Hf2ZrNi4Sb4 (space group I-42m) by hybrid DFT (HSE06) -> average volume per atom 19.8 A^3/atom
BaCaTe2 (space group P4/mmm) by DFT (r2SCAN) -> theoretical direct band gap 1.966 eV
Hf3ZrC (space group Pm-3m) by DFT (r2SCAN) -> average volume per atom 19.0 A^3/atom
Au2GeS3 (space group Cc) by MACE-MPA-0 (machine-learned potential) -> average volume per atom 24.4 A^3/atom
Sr2Zn3Ge (space group Pmm2) by DFT (PBEsol) -> bulk modulus B 45 GPa
L12 MnNi3, -1.6% (001) biaxial strain by MEAM (force field) -> average volume per atom 11.1 A^3/atom; vs experiment: unstrained MnNi3 (Pm-3m): volume 11.60 Å³/atom (diffraction)
CsInF2Cl2 (space group P4/mmm) by DFT (PBEsol) -> transverse wave speed cT in a polycrystalline solid 2.259 km s⁻¹, Debye temperature (elastic) 256.2 K
Al3PAsSb (space group P3m1) by DFT (r2SCAN) -> directionally averaged hole effective mass (harmonic mean) 0.266 m_0
AgZn2GaO4 (space group I-42m) by SevenNet-0 (machine-learned potential) -> average volume per atom 13.2 A^3/atom
MgCdZnO3 (space group P3m1) by PET-MAD-S 1.6 (machine-learned potential) -> Hill shear modulus 28.89 GPa, VRH Young's modulus 80.27 GPa, elastic stiffness c11 170.1 GPa, elastic stiffness c12 88.45 GPa, elastic stiffness c13 88.62 GPa, elastic stiffness c33 221.9 GPa
W2Mo2S7Se (space group P3m1), +1.5% biaxial (0001) strain at constant perpendicular cell length by PET-OMAD-S+D3(BJ) (machine-learned potential) -> energy difference ΔE with respect to the unstrained lattice 7.116 meV per atom, mean biaxial stress (tension positive) 4.404 GPa
Ga4N3Sb (space group P3m1) by hybrid DFT (HSE06) -> average volume per atom 15.3 A^3/atom
BeCdZnS3 (space group Cm) by DD-r²SCANH -> theoretical direct band gap 3.872 eV
Ti2TaCu3 (space group P2/m), on the lattice of Ti2TaAl3 by optB88-vdW -> density of states N(E) averaged over approximately EF ± 0.2 eV 1.190 states/eV per atom
Al4BAs5 (space group R3m) by DFT (r2SCAN) -> average volume per atom 21.1 A^3/atom
InGaS2Se (space group Cmc21), -2.25% uniaxial strain along [010] by r²SCAN+rVV10 -> average volume per atom 23.0 A^3/atom
Ca2CdTe2S (space group Immm) by DFT (r2SCAN) -> softest optical mode frequency at q = 0 (negative if unstable) -79.59 cm-1, average electronic part of the relative permittivity 6.694, n∞ (orientational average) 2.587
Ca2InNi2 (space group Immm) by DFT (PBEsol) -> enthalpy of formation -0.27 eV/atom
AuScS2 (space group R-3m) by MACE-MPA-0 (machine-learned potential) -> elastic stiffness c44 15.40 GPa, νH 0.347
Sn2PtS6 (space group C2/m) by r²SCAN+rVV10 -> enthalpy of formation -0.59 eV/atom
BaAl2Se4 (space group I422) by PET-OMat-S+D3(BJ) (machine-learned potential) -> Hill shear modulus 19.24 GPa, VRH Young's modulus 48.28 GPa, elastic stiffness c11 51.55 GPa, elastic stiffness c12 20.20 GPa, elastic stiffness c13 18.56 GPa, elastic stiffness c33 82.54 GPa
NaLi3Se2 (space group P-4m2) by DFT (PBEsol) -> theoretical direct band gap 2.839 eV
Cs4BeAs2 (space group R-3m) by DFT (PBEsol) -> elastic stiffness c13 5.93 GPa, elastic stiffness c33 33.14 GPa, elastic stiffness c44 4.66 GPa, νH 0.303, polycrystalline longitudinal sound velocity 2.397 km s⁻¹, transverse wave speed cT in a polycrystalline solid 1.275 km s⁻¹
Rb2KTlBr4 (space group P2/m), fixed Rb2KTlI4 cell by DFT (r2SCAN) -> theoretical E_gap 4.18 eV
Hf3SSe2Te3 (space group P3m1), -3% (0001) biaxial strain by r²SCAN+D3(BJ) -> out-of-plane strain ε⊥ for the (0001) orientation 1.502 %
In3AlAs4 (space group Pm) by GW (G₀W₀@HSE06) -> theoretical direct band gap 1.085 eV
AlBN2 (space group Cm) by r²SCAN+rVV10 -> average volume per atom 8.9 A^3/atom
Si5C2Ge2Sn (space group R3m) by DFT (r2SCAN) -> softest optical mode frequency at q = 0 (negative if unstable) 42.65 cm-1
α-quartz silicon dioxide (space group P3_221) by hybrid DFT (HSE06) -> theoretical E_gap 7.81 eV; vs experiment: band gap 9.0 eV (quartz, approximate)
Gd3ScO (space group Pm-3m), +2.4% (001) biaxial strain by DFT-LDA (remark: not the ground state) -> theoretical E_gap 0.00 eV
IrIn6 (space group P4/mmm), at 2 GPa by DFT (r2SCAN) -> softest optical mode frequency at q = 0 (negative if unstable) 23.88 cm-1
V4Mo3 (space group R-3m) by DFT (r2SCAN) -> density of states N(E) averaged over approximately EF ± 0.2 eV 0.867 states/eV per atom